[SevenNet-0 (machine-learned potential)] monoclinic Pt3PdSi4 in Pm, monoclinic, -1% [100] uniaxial strain: volume = 15.3 Å³ per atom
[CHGNet 0.3.0 (machine-learned potential)] monoclinic ordered Mg0.5Cd0.5Cu2SiSe4 in Pm, monoclinic, +2% (001) biaxial strain: volume = 23.0 Å³ per atom
[PBEsol] Mg2LaTe3F in P-6m2: volume = 24.8 Å³ per atom
[PBEsol] hexagonal hafnium nitride in P63/mmc, hexagonal: volume = 11.4 Å³ per atom; vs expt.: HfN (Fm-3m): volume 11.53 Å³/atom (diffraction)
[PET-OMat-S (machine-learned potential)] tetragonal ZrNbCN in P4/mmm, tetragonal, +3.6% (001) biaxial strain: volume = 12.5 Å³ per atom
[SevenNet-0 (machine-learned potential)] Fe2Co4InSi in R-3m: volume = 12.2 Å³ per atom
[optB88-vdW] hexagonal tantalum ditelluride in P63/mmc, hexagonal: volume = 28.5 Å³ per atom; vs expt.: TaTe2 (C2/m): volume 26.32 Å³/atom (diffraction)
[LDA] trigonal In2AlAs2P in P3m1, trigonal, at 3 gigapascals: volume = 23.9 Å³ per atom
[PBEsol] orthorhombic ordered Sn0.3125Ge0.6875 in Pmm2, orthorhombic, -0.75% (010) biaxial strain: volume = 26.1 Å³ per atom
[PBE] tetragonal Nb5Ge3: volume = 16.9 Å³ per atom
[r2SCAN] rutile germanium dioxide, -3% (001) biaxial strain: volume = 9.0 Å³ per atom; vs expt.: unstrained GeO2 (P42/mnm): volume 9.22 Å³/atom (diffraction)
[GFN1-xTB (tight binding)] PbSe in Cmcm (remark: doubtful: it relaxed to a cell whose proportions differ from the given one's by over 8%): volume = 25.9 Å³ per atom; vs expt.: PbSe (Fm-3m): volume 28.71 Å³/atom (diffraction)
[MACE-MPA-0 (machine-learned potential)] orthorhombic lithium orthotitanate in Cmcm, orthorhombic: volume = 10.4 Å³ per atom
[r2SCAN] perovskite SrTaNO2, +1.5% (100) biaxial strain: volume = 13.2 Å³ per atom
[r2SCAN] InNO4 in P3121: volume = 9.9 Å³ per atom
[LDA] tetragonal ordered In0.5Ga0.5P0.5As0.5 in P-4m2, tetragonal, +0.75% (001) biaxial strain: volume = 23.7 Å³ per atom
[PET-MAD-S 1.6+D3(BJ) (machine-learned potential)] cubic ZrPtSi in F-43m, cubic: volume = 18.8 Å³ per atom; vs expt.: ZrPtSi (Pnma): volume 16.17 Å³/atom (295 K, diffraction)
[PBEsol] ZnPbPSb in Pmm2: volume = 27.8 Å³ per atom
[PBE+D3(BJ)] 6H-germanium carbide, initialized in the P63mc phase: volume = 11.9 Å³ per atom
[PBEsol] orthorhombic CuCo2O2S2 in Imma, orthorhombic: volume = 11.5 Å³ per atom
[PET-MAD-S 1.6+D3(BJ) (machine-learned potential)] ZnSnO3 in R3m, -1.2% biaxial strain in the (0001) plane: volume = 11.6 Å³ per atom
[PBE] orthorhombic IrCu3Al8 in C222, orthorhombic, -1.5% (010) biaxial strain: volume = 14.9 Å³ per atom
[RPBE] cubic Sn4Ge3C in P-43m, cubic: volume = 26.8 Å³ per atom
[GFN1-xTB (tight binding)] orthorhombic ordered Ni2Ge0.25Si0.75 in Imm2, orthorhombic, at 8 gigapascals: volume = 11.5 Å³ per atom